First-principles data

When GaIn₂Sb₂As in #44 is calculated with DFT-PBEsol (remark: without LO-TO splitting), the highest zone-center phonon is 220 cm⁻¹.

Measurements on Li (Im-3m) find a shear modulus of 2.83 GPa (acoustic pulse-echo), a Young's modulus of 11.4 GPa (β (bcc, A2)), a C11 of 13.5 GPa (bcc, 298 K), a C12 of 11.44 GPa (bcc, single crystal, 298 K), a C44 of 8.8 GPa (300 K) and a Poisson's ratio of 0.362. When Li in #229 is calculated with SevenNet-0 (machine-learned potential), the shear modulus (Hill average) is 5.07 GPa, the Young's modulus (Hill average) is 13.88 GPa, the elastic constant C11 is 20.18 GPa, the elastic constant C12 is 16.42 GPa, the elastic constant C44 is 9.58 GPa and the Poisson's ratio (Hill average) is 0.369.

We ran PET-OMat-S (machine-learned potential) on Ti₂ZrN₃ in #164 (P3m1 site ordering, fraction of unlike pairs = 17%) and found that its formation energy is -1.75 eV per atom.

When Nb₄HfC₂N₃ in #160 is calculated with SevenNet-0 (machine-learned potential), the volume is 11.4 Å³ per atom.